{"formula": "C₁₀H₄Cl₂N₄Te₄", "sg": "P2₁/c, no. 14", "xc": "LDA", "hole effective mass (harmonic mean over directions) [m₀]": 1.863}
{"formula": "Ba2HFBr2", "sg": "P-4m2", "xc": "MS2", "heat of formation [eV/atom]": -2.5}
{"formula": "NbW₂Al", "sg": "P4/mmm, no. 123", "case": "P4/mmm order with 67% unlike pairs", "xc": "TM", "DOS near E_F (about ±0.4 eV) [states/eV per atom]": 0.729}
{"formula": "TiPdHg₂", "sg": "P4/mmm, no. 123", "xc": "AM05", "remark": "not the ground state; doubtful", "Fermi-surface average of v_F [10⁵ m/s]": 2.984}
{"formula": "Ir₂Pd₂CoNi₃Si₄", "sg": "Fmm2, no. 42", "xc": "PBEsol", "cell volume per atom [A^3/atom]": 12}
{"formula": "Cr7Ga", "sg": "I4/mmm", "xc": "PBEsol", "remark": "doubtful", "mass per unit volume [g/cm^3]": 7.726, "mean distance to the closest neighbouring atom [Å]": 2.438, "lattice parameter a [Å]": 4.036, "unit-cell parameter c [Å]": 11.45, "d_avg (Cr site to first-shell neighbours) [Å]": 2.585}
{"formula": "CoPt₂", "sg": "I4/mmm, no. 139", "xc": "LDA", "computed electronic band gap [eV]": 0.0}
{"formula": "RbCuWO₄", "sg": "I4̄, no. 82", "case": "-3% biaxial strain in the (001) plane", "xc": "HSE06", "cell volume per atom [A^3/atom]": 19}
{"formula": "CsErO₂", "sg": "R3̄m, no. 166", "xc": "MACE-MPA-0 (machine-learned potential)", "heat of formation [eV/atom]": -2.8}
{"formula": "Si₆H₁₄O₅", "sg": "C2, no. 5", "case": "at 3 GPa", "xc": "HSE06+D3", "cell volume per atom [A^3/atom]": 10}
{"formula": "Ni₂IrPtCu₂Al₂", "sg": "P4̄m2, no. 115", "xc": "HSE06", "computed electronic band gap [eV]": 0.0}
{"formula": "Ni₂SbPO₈", "sg": "Imm2, no. 44", "xc": "r2SCAN", "DOS near E_F (about ±0.4 eV) [states/eV per atom]": 0.145, "spin polarization near the Fermi level [%]": 72.12, "largest single-site spin moment (m_max) [μB]": 1.061}
{"formula": "elpasolite CABB", "case": "+3% biaxial strain in the (111) plane, other dimensions held", "xc": "CHGNet 0.3.0 (machine-learned potential)", "ΔE vs. the undeformed cell [meV atom⁻¹]": 6.660, "average in-plane stress (tensile positive) [GPa]": 0.852}
{"formula": "Al₂BNP₂", "sg": "Cm, no. 8", "xc": "PBEsol", "heat of formation [eV/atom]": -0.6}
{"formula": "Co2As", "sg": "I4/mmm", "xc": "r2SCAN+rVV10", "heat of formation [eV/atom]": 0.0, "experimental value": "Co2As (phase not stated): formation enthalpy = -39.7 kJ/mol (298.15 K)"}
{"formula": "Ti₂Ge", "sg": "I4/mcm, no. 140", "xc": "PBEsol+DMFT", "maximum dynamically screened moment of a d shell in the paramagnetic state [μB]": 0.111, "largest equal-time local magnetic moment of any d shell [μB]": 1.650, "mass enhancement m*/m": 1.183}
{"formula": "Au₂CdGeS₄", "sg": "Pmn2₁, no. 31", "case": "+1.6% biaxial strain in the (100) plane, other dimensions held", "xc": "PBEsol", "computed electronic band gap [eV]": 0.9}
{"formula": "AlGaSe2", "sg": "Cm", "xc": "rVV10", "remark": "without LO-TO splitting", "maximum zone-center phonon frequency (no LO-TO splitting) [cm⁻¹]": 375}
{"formula": "Ti₃Ta₃Si₄", "sg": "Amm2, no. 38", "xc": "r2SCAN", "lattice parameter a [Å]": 3.443, "unit-cell edge length b [Å]": 9.416, "unit-cell parameter c [Å]": 9.460, "mass per unit volume [g/cm^3]": 8.649, "mean distance to the closest neighbouring atom [Å]": 2.502}
{"formula": "Ti₄CoNiAl₅", "sg": "Pm, no. 6", "case": "-2% biaxial strain in the (010) plane", "xc": "HSE06", "computed electronic band gap [eV]": 0.0}
{"formula": "Rb₃TaSeTe₃", "sg": "R3m, no. 160", "xc": "HSE06", "computed electronic band gap [eV]": 2.2}
{"formula": "ordered Cd₀.₅Hg₀.₅Se₀.₅Te₀.₅", "sg": "Pmm2, no. 25", "xc": "WC", "remark": "doubtful: it includes the strain energy of another functional's geometry", "heat of formation [eV/atom]": -0.3}
{"formula": "SRO (SrRuO₃)", "sg": "P2₁/m, no. 11", "xc": "r2SCAN", "bulk elastic modulus [GPa]": 142, "experimental value": "SrRuO3 (Pnma): bulk modulus = 171.5 GPa (polycrystal, speeds of sound)"}
{"formula": "MgTi₂C", "sg": "R3m, no. 160", "xc": "r2SCAN+rVV10", "heat of formation [eV/atom]": -0.6}
{"formula": "Sr3ZrTi2O9", "sg": "P-3m1", "xc": "rigid-ion Morse (force field)", "cell volume per atom [A^3/atom]": 13}
{"formula": "Ti2Te3", "sg": "R-3", "case": "-1.5% biaxial strain in the (10-10) plane", "xc": "PET-OMat-S (machine-learned potential)", "ΔE vs. the undeformed cell [meV atom⁻¹]": 3.409, "average in-plane stress (tensile positive) [GPa]": -1.450}
{"formula": "GdZnAsO", "sg": "P4/nmm, no. 129", "xc": "LDA+U+SOC", "magnetic moment [μ_B/atom]": 1.7}
{"formula": "Ti₅Fe₄Rh", "sg": "P4/mmm, no. 123", "xc": "optB88-vdW", "cell volume per atom [A^3/atom]": 13}
{"formula": "rock-salt YTe", "sg": "Fm-3m", "xc": "rSCAN", "cell volume per atom [A^3/atom]": 29, "experimental value": "volume = 28.57 Å³/atom (diffraction)"}
{"formula": "MgAu₅Sn", "sg": "P4/mmm, no. 123", "xc": "PET-OMat-S (machine-learned potential)", "heat of formation [eV/atom]": -0.3}
{"formula": "zinc-blende Sn₀.₅Ge₀.₅", "xc": "r2SCAN", "cell volume per atom [A^3/atom]": 29}
{"formula": "ordered Ge₀.₂₅Si₀.₇₅O₂", "sg": "Cmmm, no. 65", "xc": "GW (G₀W₀@r2SCAN)", "computed lowest direct bandgap [eV]": 7.038}